Benchmark for BaPbSi2O6 (Cmcm)

Volume
- measured: 15.51 Å³/atom (296 K, diffraction)
- calculated, r2SCAN+rVV10: 15.4 Å³/atom
- calculated, r2SCAN meta-GGA: 15.67 Å³/atom